Calculated properties

Compound	Symmetry	Case	Method	Computed band-gap energy [eV]	observed
La2SeS2	P-3m1	-	r2SCAN	2.47	-
monoclinic RhGeS	P2₁/c	-	HSE06	0.22	-
SrAg2GeS4	I-42m	-	DD-RSH-CAM with spin-orbit coupling	1.92	band gap 1.73 eV (tetragonal Ag2BaGeS4 type, powder, diffuse reflectance)
orthorhombic SrBiO₂Cl	Cmcm	-	HSE06	4.50	band gap 3.5 eV (powder)
Cs3P7	P41	-	r2SCAN	2.66	-
monoclinic Sr₂LuPaO₆	P2₁/c	-	HSE06	5.36	-
monoclinic Mg₃Te₂Se	Cc	start: r²SCAN	GW (G0W0@r2SCAN)	4.05	-
corundum-type Mg₄Nb₂O₉	-	-	HSE06	5.38	-
V3MoO6	R32	-	HSE06	1.59	-
cubic Cd₄TeS₃	P-43m	-	DD-r2SCANH with spin-orbit coupling	1.90	-
Mg2HgZnS4	I-42m	-	r2SCAN	2.18	-
monoclinic PbZrO₄	P2/c	-	DD-r2SCANH with spin-orbit coupling	3.87	-
high-temperature tetragonal NbO(PO₄)	-	-	HSE06	4.99	-
BiScSe2	R-3m	-	HSE06	0.00	-
tetragonal K₂AlF₅	P4/mmm	-	r2SCAN	7.45	-
aeschynite-type CaTa₂O₆	-	-	DD-r2SCANH with spin-orbit coupling	5.97	CaTa2O6 (phase not stated): band gap 4.0 eV
monoclinic MgSbF₅	P2₁/c	-	HSE06	5.60	-
tetragonal ZnCN₂	I-42d	-	an optimally tuned hybrid with spin-orbit coupling	6.01	band gap 4.32 eV (indirect gap)
Mg2In2S5	P-3m1	-	HSE06	2.15	-
orthorhombic Mg₂GeO₄	Cmc2₁	-	r2SCAN0	6.86	Mg2GeO4 (spinel, Fd-3m): optical gap 5.1 eV (film, spectroscopic ellipsometry)
YSc3O6	Ia-3	-	HSE06	5.41	-
tetragonal CuCd₂GaTe₄	I-4	-	HSE06	1.26	-
SrGa2P2	R-3m	-	HSE06	0.53	-
orthorhombic LiMgInO₃	Imm2	-	HSE06	4.20	-
rhombohedral Mg₂Sc₃CrS₈	R-3m	-	r2SCAN	1.89	-
Lu2BeO4	Pnma	-	DD-RSH-CAM with spin-orbit coupling	7.28	-
rhombohedral Ga₆MoO₁₂	R-3	-	HSE06	3.68	-
rhombohedral ZnIn₂SnO₆	R3	-	HSE06	3.02	-
Ca5Ga2Sb6	Pbam	start: HSE06	GW (G0W0@HSE06)	0.58	optical gap 0.43 eV (Ca5Ga2As6 type, optical absorption)
zircon-type ThGeO₄	-	-	DD-r2SCANH with spin-orbit coupling	7.05	-
SrGa2O4	P21/c	-	HSE06	4.92	SrGa2O4 (phase not stated): optical gap 4.7 eV (optical absorption)
monoclinic Ag₂HgGeSe₂S₂	C2	-	HSE06	1.22	-